Simulation summary

MgGa2Ge2O8 in P-1 by r²SCAN => calculated density 4.75 g/cm^3, cohesive energy of the solid 4.97 eV/atom
rhombohedral Pb₂BaP₂ in R3̄m by r²SCAN => cell volume per atom 31.4 Å³/atom
tetragonal Sn₂CsIBr₄ in I4/mcm by DD-RSH-CAM with spin-orbit coupling => calculated DD-RSH-CAM Eg(min. direct) − Eg(fundamental) 0.10 eV
orthorhombic PdLiNa in Pnma by r²SCAN, for the best-conducting or the mean polarisation => lowest plasmon energy ħω_p (highest-conductivity or averaged polarization) 7.35 eV
orthorhombic yttrium hydride oxide in Pnma by HSE => calculated minimum direct band gap 4.74 eV
trigonal AlMg₂LiS₄ in P3m1 by r²SCAN => calculated density 2.33 g/cm^3
rhombohedral AuBaRa in R3m by linear response in PBEsol => electron-phonon coupling parameter λel-ph 0.33
rhombohedral sodium trifluorostannate in R3c by r²SCAN => cell volume per atom 17.4 Å³/atom
tetragonal Ag₂BaGeS₄ in I4̄2m by r²SCAN => average effective mass of the heavier carrier 0.59 m_e
HoCoPd8 in P4/m by a learned potential, quasi-harmonic to first order, on a structure that the potential relaxed and DFT didn't => linear thermal expansion coefficient αc at 300 K calculated with a machine learning interatomic potential 14.8 10⁻⁶/K
TbS in Fm-3m by r²SCAN => G-modulus 48 GPa, Young's modulus 125 GPa
rhombohedral sodium lutetium sulfide in R3̄m by r²SCAN => magnetic moment 0.00 Bohr magnetons per atom
RbCo2As2 in I4/mmm by r²SCAN => electron-phonon resistivity at 300 K 23.3 uOhm cm
monoclinic silver mercury iodide in P2₁ by r²SCAN => calculated bandgap energy 1.67 eV [experimental value: Ag2HgI4 (I-4): band gap = 2.45 eV (nanostructure, diffuse reflectance)]
rhombohedral SbC₂H₂I₃ in R3̄m by PBE with spin-orbit coupling => PBE+SOC band gap 0.09 eV
Ag2IrCl6 in R-3 by vdW-DF3-opt2 => magnetic moment 0.00 Bohr magnetons per atom